Simulation summary

SnC2Si9 [Cm, No. 8] by r2SCAN+rVV10 (remark: doubtful: it includes the strain energy of another functional's geometry) => formation energy 0.42 eV/atom
PbNiI4 [C2/m] by DFT-LDA => net magnetic moment 0.33 μB/atom
Rb2LiAu3 [P-3m1, No. 164] by PET-MAD-S 1.6 (machine-learned potential) => bulk modulus 21 GPa
Pb3Si5 (11-20) surface [R3m, No. 160], 4.3 Å thick film by DFT-LDA (remark: doubtful: it includes the strain energy of another functional's geometry) => surface energy 0.74 J/m2
Cu2InGaSe4 [I-4, No. 82], Cd_Ga, substituted fraction x = 1/4 by DFT (PBEsol) => lattice constant a 5.660 Å, lattice constant c 11.46 Å, mean distance from the doped site to its 4 nearest neighbours 2.603 Å, change in volume per atom 1.103 %
SnBi, thin (001)-oriented layer, ~10 Å thick by PBE+D3(BJ) => work function 3.98 eV
SrPbHfTiO6 [I-4, No. 82] by DFT (PBE) => formation energy -2.87 eV/atom
Bi4S3Te3 (0 1 0) surface [Cm, No. 8], 4.2 Å thick film by DFT (PBEsol) => mean distance to the nearest neighbour 2.658 Å, distance between the film's outermost nuclei 4.448 Å, shortest distance between two atoms 2.503 Å
Ni3In2S2 [R-3m] by r2SCAN meta-GGA => density of states within about 0.4 eV of the Fermi level 0.422 states/eV per atom
VCo2Si [Fm-3m] by DFT (PBE) (remark: doubtful) => density of states within about 0.2 eV of the Fermi level 0.926 states/eV per atom, spin polarisation near the Fermi level 47.15 %
CSi5 [C2/m] by DFT-LDA => volume 16.0 Å³/atom
TaAs [I4_1md, No. 109] by DFT (PBEsol) => volume 17.1 Å³/atom
beta-CuPd by MEAM (force field) => volume 12.7 Å³/atom; vs experiment: volume 13.34 Å³/atom (diffraction)
ZrTiGe2Si2 [C2, No. 5] by DFT (PBE) => density of states within about 0.2 eV of the Fermi level 0.349 states/eV per atom
SiTe2 [P-3m1, No. 164], isolated sheet, 3 layers thick by PBE+D3(BJ) => mean distance to the nearest neighbour 2.712 Å, height between the outermost atoms 16.30 Å, mean spacing of the layers 6.516 Å
NaH [Fm-3m], (001) surface, 21.6 Å film by DFT (PBEsol) => electron affinity 0.90 eV
La4N2S3 (1 0 0) surface [Pnnm, No. 58], 13.6 Å thick film by HSE03 (remark: doubtful: the cells may differ in a second way, such as a distortion that only some of them made, so their differences needn't come from the stated change) => calculated smallest direct gap 1.305 eV
A7 Sb (0001) surface, 11.0 Å thick film by DFT (PBEsol) => work function 4.45 eV; vs experiment: Sb (R-3m): work function 4.55 eV (polycrystal, preferred literature value)
CdZnSeTe (11-20) surface [R3m, No. 160], 15.3 Å thick film by DFT (PBE) => surface energy 0.25 J/m2
MgHgSeTe (11-20) surface [R3m, No. 160], 4.4 Å thick film by WC => electron affinity 3.57 eV
ZrCuSi2 [P4/nmm, No. 129], neutral Zr_Cu, 32-atom simulation cell, with respect to the elemental phases by DFT (PBEsol) => formation energy 1.50 eV
Cu3Ni [Pm-3m], (111) surface, 6.1 Å film by DFT (PBEsol) (remark: doubtful) => density of states within about 0.2 eV of the Fermi level 0.481 states/eV per atom
IrCu [R-3m], (11-20) surface, 8.0 Å film by LDA (VWN) => density of states within about 0.2 eV of the Fermi level 1.241 states/eV per atom
Ga2AlP3 (11-20) surface [P3m1, No. 156], 5.8 Å thick film by DFT-LDA => ionization energy 5.67 eV
Ti2Pt2GeSi [R3m], (11-20) surface, 4.2 Å film by DFT (PBEsol) => surface energy 2.09 J/m2
Al4TeSe2S [P3m1, No. 156], neutral V_S, 32 atoms/cell by HSE06 hybrid DFT => calculated widest gap near the Fermi level 0.896 eV, calculated gap between filled and empty levels 0.896 eV
GeSiO4 (0 1 0) surface [Cmmm, No. 65], 9.3 Å thick film by vdW-DF-cx => electron affinity 5.99 eV
zinc-blende AlP [F-43m], (110) surface, 9.7 Å film by HSE06 hybrid DFT => electron affinity 4.56 eV
SnCdSeTe [R3m, No. 160], Sb_Sn, substituted fraction x = 1/7 by DFT-LDA => density of states within about 0.4 eV of the Fermi level 0.214 states/eV per atom
Li3Ga2 (0001) surface [R-3m, No. 166], 18.4 Å thick film by DFT (PBEsol) => work function 4.35 eV
TiCoNiSi2 (1 0 0) surface [I-4m2, No. 119], 3.6 Å thick film by DFT (PBEsol) => mean distance to the nearest neighbour 2.176 Å, distance between the film's outermost nuclei 3.292 Å, shortest distance between two atoms 2.167 Å
chalcopyrite-type ZnSnSb2 (1 1 0) surface, 6.7 Å thick film by PET-MAD-S 1.6 (machine-learned potential) => surface energy 0.56 J/m2